DFT results

1. InAlPAs in P2221: HSEsol theoretical smallest valence-to-conduction band gap at the same k-point 1.822 eV
2. La4Se3SCl4 in Pm, No. 6, +2.4% equibiaxial strain in (001): HSE06 hybrid DFT theoretical band-gap energy 2.22 eV
3. CsAcF4 in P4/mmm, No. 123: GGA-PBEsol effective mass of electrons 0.50 m_0
4. Heusler TaCo2Al: BEEF-vdW density of states within about 0.2 eV of the Fermi energy 0.269 states/eV per atom, avg. Fermi velocity vF 3.888 10⁵ m/s, spin polarization near the Fermi level 81.37 %, maximum local spin moment 1.037 μB [experiment: ordered moment = 0.75 μB (for Co)]
5. CaTi2Ir2 in I4/mmm, No. 139: SevenNet-l3i5 (machine-learned potential) mean atomic volume 19.8 Å³/atom
6. TiPd6In in P4/mmm: r2SCAN meta-GGA density of states within about 0.2 eV of the Fermi energy 0.386 states/eV per atom
7. Rb2CuF5 in P4/mmm, No. 123: HSE06 hybrid DFT (remark: not the ground state) mean atomic volume 19.0 Å³/atom
8. BaPtSi3 in I4mm: LAK mean atomic volume 20.0 Å³/atom
9. MgZn2S2Se in Imm2: HSE06 hybrid DFT theoretical smallest valence-to-conduction band gap at the same k-point 3.235 eV
10. Co3Ag2Ru3 in P3m1, on the lattice of Co3Ag2Cu3: HSE12s magnetic moment 1.44 μ_B/atom
11. YAu2Al2 in I4/mmm, No. 139: r2SCAN+SOC formation energy per atom -0.83 eV/atom
12. ScInGa2N4 in C2/m, No. 12, same cell size and shape as ScInAl2N4: TASK theoretical smallest valence-to-conduction band gap at the same k-point 3.018 eV
13. wurtzite indium nitride in P63mc, No. 186, -1.5% equibiaxial strain in (10-10): HSE06 hybrid DFT theoretical smallest valence-to-conduction band gap at the same k-point 0.719 eV [experiment: unstrained InN (wurtzite, P63mc): band gap = 0.7 eV (298 K, approximate)]
14. Ti4Co3Cu in Pmmm, No. 47, +4.5% [100]/[010] shear strain: r2SCAN meta-GGA (remark: doubtful) softest optical mode frequency at q = 0 (negative if unstable) 58.01 cm⁻¹
15. BaNiO3 in Pm-3m: r2SCAN meta-GGA (remark: doubtful) magnetic moment 0.29 μ_B/atom
16. Ta3AlC2 MAX phase: HSE06 hybrid DFT (remark: without LO-TO splitting) highest-frequency Γ mode without LO–TO splitting 724 cm⁻¹
17. RbScC2O6 in R-3: r2SCAN+D3(BJ) mean atomic volume 13.3 Å³/atom
18. Mg5HgS2Se2Te2 in P1, No. 1: r2SCANh theoretical smallest valence-to-conduction band gap at the same k-point 2.407 eV
19. BaMgB2O5 in C2: AK13 (remark: doubtful) effective mass of electrons 2.07 m_0
20. Cu2Ga2Se3S in C2, at 4 GPa: SevenNet-l3i5 (machine-learned potential) (remark: without LO-TO splitting) highest-frequency Γ mode without LO–TO splitting 326 cm⁻¹
21. CdZn2SeTe2 in P2, No. 3: GGA-PBEsol (remark: without LO-TO splitting) highest-frequency Γ mode without LO–TO splitting 203 cm⁻¹
22. Mo2Ru3Ag3 in Amm2: MVS density of states within about 0.2 eV of the Fermi energy 0.656 states/eV per atom
23. K2Li2ZrSe4 in C222, No. 21: GGA-PBEsol static dielectric constant 11.6
24. AgInGe2O6 in R3, No. 146: r2SCAN meta-GGA mass per unit volume 7.350 g/cc, mean nearest-neighbour distance 1.945 Å, lattice constant a 5.244 Å, unit-cell edge length c 13.20 Å, average of the 3 shortest interatomic distances from the Ag site 2.264 Å
25. CoGa2 in P4/mmm, No. 123: rev-vdW-DF2 C13 79.99 GPa, C33 280.9 GPa, C44 59.31 GPa, νH 0.276, longitudinal wave velocity of the polycrystalline aggregate 5.356 km s⁻¹, transverse sound velocity vt of the polycrystalline aggregate 2.979 km s⁻¹
26. Mo4W5 in P-3m1, No. 164, +1.5% [1-100]/[0001] shear strain: EAM (force field) strain-induced change in total energy 1.621 meV/atom, shearing stress 2.181 GPa
27. CaAuMgSi2 in I-4m2, No. 119: DFT-LDA softest optical mode frequency at q = 0 (negative if unstable) 107.9 cm⁻¹
28. CdZnGaAl2 in I4mm, No. 107: r2SCAN meta-GGA mean atomic volume 18.5 Å³/atom
29. Rb2Mg2PSb in P4mm, No. 99: PET-MAD-S 1.6 (machine-learned potential) C44 13.26 GPa, νH 0.209, longitudinal wave velocity of the polycrystalline aggregate 3.794 km s⁻¹, transverse sound velocity vt of the polycrystalline aggregate 2.302 km s⁻¹, θD from elastic constants 243.3 K
30. GaAl2BP4 in P3m1, No. 156: PET-OMAD-S (machine-learned potential) mean atomic volume 18.1 Å³/atom
31. AgCuCdSnSe4 in I-4: PET-OMat-S (machine-learned potential) incompressibility 49 GPa
32. Heusler ZrPd2Al in Fm-3m, No. 225, +2% equibiaxial strain in (001): r2SCAN meta-GGA density of states within about 0.2 eV of the Fermi energy 0.645 states/eV per atom, avg. Fermi velocity vF 4.088 10⁵ m/s, strain-induced change in total energy 4.359 meV/atom, average of the two in-plane principal stresses (tension taken as positive) 2.423 GPa